Simulation summary

Calculations on a (110)-cut slab of ZnLiN (film thickness ~10 Å) with rVV10 yield an IP of 4.00 eV.

With DFT (PBE), we obtain for the Bi-I(11-20) surface (9.2 Å slab) (remark: doubtful) an electronic density of states near the Fermi level (within about 0.2 eV) of 0.223 states/eV per atom.

With rev-vdW-DF2, we obtain for a neutral Se vacancy (site 4 of 4) in W3MoS4Se4 [P1] (24-atom cell, from the pure elements) (remark: doubtful: it includes the strain energy of another functional's geometry) a defect formation enthalpy ΔHf of 2.66 eV.

Calculations on the ordered SnSe0.5Te0.5(11-20) surface [#166] (4.3 Å slab) with DFT (PBEsol) yield a specific surface energy of 0.26 J/m^2.

Calculations on the (11-20) surface of ScGaN2 [P3m1] (10.1 Å film) with hybrid DFT (HSE06) yield a CBM depth below vacuum of 2.00 eV.

Calculations on a (100)-cut slab of ordered GaP0.5As0.5 (thickness ≈ 8 Å, indexed as {11-20} in the underlying hexagonal cell, Sb substituted for the outermost As) with revPBE yield a CBM depth below vacuum of 3.63 eV.

With DFT (PBEsol), we obtain for B2 IrAl (remark: doubtful) an electronic density of states near the Fermi level (within about 0.4 eV) of 0.258 states/eV per atom.

With PET-OMat-S (machine-learned potential), we obtain for an ultrathin sheet of ordered ZrSe0.5S1.5 (remark: doubtful: the cell and its end members may not have kept one structure) a mixing energy relative to isostructural ZrS2 and ZrSe2 sheets of 0.705 meV atom⁻¹.

Calculations on the AuLiO(100) surface [#139] (4.6 Å slab) with DFT (PBE) yield an electron work function of 5.33 eV.

Calculations on the In2Y3N5(11-20) surface [#166] (6.9 Å slab) with DFT (r2SCAN) yield a specific surface energy of 2.01 J/m^2.

Calculations on a neutral Li interstitial in MgCu2GeTe4 [I-4] (32-atom cell, from the pure elements) with PBE+D3 (remark: doubtful: it includes the strain energy of another functional's geometry) yield a defect formation enthalpy ΔHf of -0.59 eV.

With rigid-ion Morse (force field), we obtain for TiO2 [#137] (remark: doubtful: it relaxed to a cell whose proportions differ from the given one's by over 8%) a cell volume per atom of 11.5 A^3/atom. Experiment gives TiO2 (P42/mnm) a volume of 10.39 Å³/atom (300 K, diffraction).